Calculated properties

compound  space group  case  functional  remark  result  experiment
Ba2TaSnO6  P4/mmm  -  r²SCAN  -  volume 14.5 Å³/atom  -
Fe8SbAs3  I4mm  -  r²SCAN+rVV10  -  total magnetic moment per atom 1.82 μB/atom  -
MoIrGe  F-43m  -  r²SCAN  -  E_form -0.16 eV/atom  -
YIr2Al3  P6/mmm  -  LDA  -  E_form -0.81 eV/atom  -
Ta2Ti3VC3  P3m1  -  GGA-PBEsol  -  volume 12.7 Å³/atom  -
NbMo3  Immm  -  GGA-PBEsol  -  volume 15.8 Å³/atom  -
cassiterite (tin dioxide)  -  +1.5% biaxial strain in the (100) plane  PET-OMat-S+D3(BJ) (machine-learned potential)  -  mean κ_lat (T = 300 K) 32.89 W/m·K; κph(300 K) perpendicular to the c axis 28.36 W/m·K; c-axis phonon thermal conductivity κph at T = 300 K 41.95 W/m·K; lattice thermal conductivity (κxx + κyy + κzz)/3 at 300 K with one isotope per element 34.41 W/m·K  unstrained SnO2 (P42/mnm): thermal conductivity 30.3 W/(m K) (ceramic, 311 K, 98% SnO2, bulk density 6.62 g/cm3), thermal conductivity 98 W/(m K) (along c, 300 K); unstrained SnO2 (rutile, P42/mnm): thermal conductivity 55 W/(m K) (in the basal plane)
V3In  Pm-3n  -  MS-PBEl  -  electronic DOS in a window of about ±0.2 eV centered on the Fermi energy 1.820 states/eV per atom  -
In2Se5S  P1  -1% uniaxial strain along [001]  r²SCAN+D3(BJ)  -  volume 27.9 Å³/atom  -
LiLaPtSn  F-43m  -  rMS-RPBEl  -  harmonic mean of the directional hole effective masses 0.260 m₀  -
Ge2S3Se  Pm  +2% biaxial strain in the (100) plane, other dimensions held  rVV10  doubtful: the gap is so narrow that the bands may be crossed or inverted  computed band gap 0.11 eV  -
Nb3Rh  Pm-3n  -  optB88-vdW  -  volume 17.2 Å³/atom  volume 16.73 Å³/atom (diffraction)
BeCd3SeTe3  Cm  -  r²SCAN  -  computed direct gap Eg,dir 1.274 eV  -
ScAg2Si2  I4/mmm  -  r²SCAN  -  frequency of the lowest Γ-point optical mode (negative values denote imaginary frequencies) 76.05 cm⁻¹  -
Rb4SeTe  R-3m  -  LDA  -  GH 6.05 GPa; polycrystalline Young's modulus (Hill) 16.35 GPa; elastic stiffness c11 26.22 GPa; elastic stiffness c12 13.96 GPa; elastic stiffness c13 15.07 GPa  -
FePd2Cu  P4/mmm  -  GGA-PBEsol  -  elastic stiffness c12 112.4 GPa; elastic stiffness c13 169.1 GPa; elastic stiffness c33 230.0 GPa; elastic stiffness c44 109.1 GPa; maximum local spin moment 3.007 μB; Poisson's ratio (Hill) 0.338  -
Ti3Bi  Pm-3n  -  PET-OMAD-S (machine-learned potential)  -  volume 17.9 Å³/atom  -
ZnGa2SiN4  I-42m  -  r²SCAN  -  static dielectric constant κ 9.6  -
BaSrSc2Te6  Cm  -  optB88-vdW  -  volume 37.7 Å³/atom  -
TaWN  P4/nmm  -  GGA-PBEsol  -  product of resistivity and electron mean free path in the ab plane 9.361 10⁻¹⁶ Ω m²; product of resistivity and electron mean free path along the c direction 62.02 10⁻¹⁶ Ω m²; Poisson's ratio (Hill) 0.267; aggregate compressional wave velocity VP 5.905 km s⁻¹; shear sound speed (polycrystalline) 3.330 km s⁻¹; Debye temperature from elastic wave velocities 478.3 K  -
Sr2ZrSnO6  C2/m  -  r²SCAN+D3(BJ)-ATM  without LO-TO splitting  maximum zone-center phonon frequency (no LO-TO splitting) 794 cm⁻¹  -
Ga5PAs4  Imm2  -  LDA  doubtful: it includes the strain energy of another functional's geometry  E_form -0.33 eV/atom  -
SrCaSn2S4  P2/m  -  PET-OMat-S (machine-learned potential)  -  GH 30.27 GPa; polycrystalline Young's modulus (Hill) 75.91 GPa; highest Gamma-point phonon wavenumber of the calculated cell 239.1 cm⁻¹; Poisson's ratio (Hill) 0.254; aggregate compressional wave velocity VP 4.804 km s⁻¹; shear sound speed (polycrystalline) 2.758 km s⁻¹  -
Ba2MgB2S6  C2/m  -  r²SCAN  -  volume 22.7 Å³/atom  -
Cs2KRbAu4Se4  Imm2  +1% uniaxial strain along [100]  HSE  -  computed band gap 2.61 eV  -
PbZnSe2  Pmn21  -  GGA-PBEsol  without LO-TO splitting  maximum zone-center phonon frequency (no LO-TO splitting) 221 cm⁻¹  -
LaRu2Cu2C  P4/mmm  -  PET-OMAD-S (machine-learned potential)  -  K0 165 GPa  -
MgV4AlC2  P-6m2  -  r²SCAN+SOC  -  electronic DOS in a window of about ±0.2 eV centered on the Fermi energy 0.595 states/eV per atom  -
AuTi2As3  P-4m2  -  GGA-PBEsol  without LO-TO splitting  maximum zone-center phonon frequency (no LO-TO splitting) 262 cm⁻¹  -
MgCd3Te3S  Cm  -  MS1  -  computed direct gap Eg,dir 1.425 eV  -
SrCdOTe  P63mc  -  GGA-PBEsol  -  frequency of the lowest Γ-point optical mode (negative values denote imaginary frequencies) 37.79 cm⁻¹  -
Ta2VSi2Ge  Cmmm  -  GGA-PBEsol  -  frequency of the lowest Γ-point optical mode (negative values denote imaginary frequencies) -97.20 cm⁻¹  -